Calculated properties

BaCo2O4 (I41/a) | HSE | mean altermagnetic splitting in HSE06: 0.075 eV
ZnFeInO<sub>4</sub> (P2<sub>1</sub>/c, no. 14) | r²SCAN+U | formation energy: -1.79 eV/atom
Mg<sub>3</sub>B<sub>2</sub>N<sub>4</sub> (R-3m, no. 166) | r²SCAN | volume: 13.1 Å³/atom
Zr2O2Te (I4/mmm) | r²SCAN | volume: 15.8 Å³/atom
Bi<sub>4</sub>IrO<sub>9</sub> (P1, no. 1) | r²SCAN | magnetic moment: 0.00 μB/atom
FeNb<sub>6</sub>O<sub>4</sub> (P4/mmm, no. 123), double counting: following, bands: r2scan, kelvin: 600 | r²SCAN+DMFT at 600 K, paramagnetic | paramagnet's gap by DMFT: 0.0 eV | paramagnet's largest lasting local moment along one axis by DMFT: 1.93 μB | largest instantaneous local moment along one axis by DMFT: 2.48 μB
Ag3VO4 (I-42m) | r²SCAN | volume: 15.2 Å³/atom [lab value: Ag3VO4 (C2/c): volume 14.55 Å³/atom (153 K, diffraction)]
Fe4AlGeO8 (Cm) | r²SCAN | magnetic moment: 0.00 μB/atom
GaHfBO5 (P21/c) | r²SCAN | formation energy: -2.83 eV/atom
PbSnS2 (R-3m), (10-14) surface | r²SCAN+rVV10 | surface energy: 0.33 J/m2
K<sub>3</sub>Na<sub>2</sub>Sr<sub>3</sub>Nb<sub>4</sub>Mo<sub>4</sub>O<sub>24</sub> (P4/mmm, no. 123) | r²SCAN | density: 5.19 g/cm³ | energy above competing phases: 29 meV/atom | cohesive energy: 5.81 eV/atom | states at Fermi level: 0.18 per eV per atom
Pt<sub>2</sub>S<sub>5</sub> (P2<sub>1</sub>/m, no. 11), ISPIN = 1 | r²SCAN+rVV10 | formation energy: -0.39 eV/atom